r²SCAN+U predicts that K₂AgCoF₆ (space group #2) has a volume of 15 Å³/atom.
DFT (r2SCAN) predicts that Sc₆MnBi₂ (space group #189) has a volume of 24 Å³/atom.
When Zr2CuSb3 (P-4m2) is measured, the volume is 22.51 Å³/atom (diffraction). DFT (r2SCAN) predicts that Zr₂CuSb₃ (space group #115) has a volume of 22 Å³/atom.
DFT (PBE) gives KNaO (space group #15) a volume of 20 Å³/atom.
r²SCAN+D3 gives distorted perovskite calcium hafnium sulfide a volume of 22 Å³/atom.
DFT (r2SCAN) predicts that Ba₃Y₂Th₃O₁₂ (space group #164) has a volume of 16 Å³/atom.
DFT (r2SCAN) gives GdOsB₄ (space group #55) a volume of 10 Å³/atom.
DFT (PBE) gives zirconium monoboride (ZrB) (space group #47) a volume of 13 Å³/atom.
DFT (r2SCAN) predicts that Gd₂CSe (space group #166) has a volume of 21 Å³/atom.
As measured, CsTiF4 (P4/nmm) has a volume of 16.91 Å³/atom (diffraction). r²SCAN+rVV10 gives CsTiF₄ (space group #51) a volume of 17 Å³/atom.
Experimentally, BaMg(CO3)2 (R-3m) has a volume of 12.21 Å³/atom (diffraction). DFT (r2SCAN) predicts that norsethite barium magnesium carbonate (space group #166) has a volume of 12 Å³/atom.
DFT (PBEsol) predicts that cobalt phosphoselenide (CoPSe) (space group #31) has a volume of 14 Å³/atom.